Calculated properties

[r2SCAN, at 300 K with vibrations] xenotime YPO4: r2SCAN volume at 300 K including vibrational effects = 12.06 Å3/atom; vs experiment: volume = 11.87 Å³/atom (diffraction)
[r2SCAN+rVV10, from the optical spectrum] hexagonal CaAs (space group No. 194): plasma frequency ω_p of the free electrons = 4.95 eV
[a calculation of effective masses (r2SCAN on HSE06's structure, without spin-orbit coupling)] rhombohedral AlPb2SbO6 (space group No. 160): minimum eigenvalue of the hole effective-mass tensor = 0.73 mₑ, effective hole mass m_h* along the direction of largest mass = 0.75 mₑ, separation ΔE between the top valence band and the next lower band at the hole band edge = 0.26 eV, smallest splitting between the lowest and next conduction bands near the conduction band minimum = 4.59 eV, minimum splitting between the top two valence bands near the VBM = 0.17 eV
[DFT (r2SCAN)] tetragonal Cd7Rh4Ti5 (space group No. 123) (remark: the magnetic order is undecided): maximum on-site magnetic moment = 0.80 Bohr magnetons, magnetisation μ_0M = 0.00 T, modulus of the electron spin polarization P(E_F) = 0.0 %, energetic preference for ferromagnetism over the lowest-lying alternative ordering = -1 meV per magnetic atom